Simulation summary

Compound  Space group  Theory  Remark  Result  lab value
NpAg2Rb2Te4  C2/m, monoclinic  r²SCAN+rVV10  -  principal EFG component Vzz at the Rb site -1.43 ×10²¹ V/m²; EFG asymmetry parameter η at the Rb site 0.04; magnitude of the Rb quadrupole coupling constant 4.62 MHz; highest zero-field quadrupole resonance frequency of the Rb nuclei 2.31 MHz; principal EFG component Vzz at the Ag site -0.98 ×10²¹ V/m²; EFG asymmetry parameter η at the Ag site 0.37  -
Zn2NaRb3F8  P-3m1, trigonal  r2SCAN  -  theoretical smallest direct gap 5.58 eV  -
Cu5Mn2P4O18H2  P-1, triclinic  r²SCAN+U  -  mean Bader atomic volume of copper 10.2 Å^3; mean Bader atomic volume of manganese 10.7 Å^3; mean Bader atomic volume of hydrogen 1.7 Å^3; mean Bader atomic volume of phosphorus 2.7 Å^3; mean Bader atomic volume of oxygen 13.4 Å^3  -
GaZn2PtBa  Imm2, orthorhombic  r2SCAN  -  bare plasma frequency ωpl 4.69 eV; square root of the mean-square Fermi velocity 6.51 ×10⁵ m/s; electrical resistivity times electron MFP 15.5 ×10⁻¹⁶ Ω m²; min. plasma freq. 3.28 eV; ωp,max 5.71 eV; product of resistivity and electron mean free path along the most favourable axis 10.6 ×10⁻¹⁶ Ω m²  -
Nb15Ta  Cmmm, orthorhombic  r2SCAN  -  g(EF) 1.37 per eV per atom  -
PuNpRb2Se4  P2/m, monoclinic  r²SCAN+rVV10  -  Pu 5f orbital occupancy per atom 5.3; centre of gravity of the occupied Pu 5f states with respect to the top of the valence band -1.06 eV; Se 4p orbital occupancy per atom 4.7; centre of gravity of the occupied Se 4p states with respect to the top of the valence band -2.83 eV  -
ZrMgAc2O6  P21/c, monoclinic  r2SCAN  -  E_form -3.59 eV per atom  -
ScBiBr6  C2, monoclinic  r²SCAN+rVV10  -  me* (11° from [10−1]) 9.6 m_0; me* (13° from [101]) 12 m_0; electron effective mass me* along the b direction 22 m_0  -
TiCu2K2S4  P42/mcm, tetragonal  r²SCAN + spin-orbit coupling  -  r2SCAN band gap with spin-orbit coupling 1.83 eV  band gap = 2.04 eV (optical absorption)
CuV2(P2O7)2  P21/c  r²SCAN+U  -  magnetisation μ0M 0.13 T  -
Ca4P6N12S  I-43m, cubic  r²SCAN shifted to the HSE06 gap  -  direct absorption onset at α = 10 μm⁻¹ 6.09 eV; direct optical absorption coefficient α at λ = 589 nm 0.00 per μm; ideal PCE at 0.5 μm absorber thickness (direct transitions only) 0.0 %  -
Ca4AuGa3  Pmm2  r2SCAN  metallic, and in good metals electrons carry most of the heat  ratio of bulk modulus to shear modulus 1.82; longitudinal elastic wave velocity (vl) 3.99 km/s; transverse sound velocity 2.25 km/s; Debye velocity 2.50 km/s; θD 252 K; lower limit of lattice thermal conductivity 0.54 W/m-K  -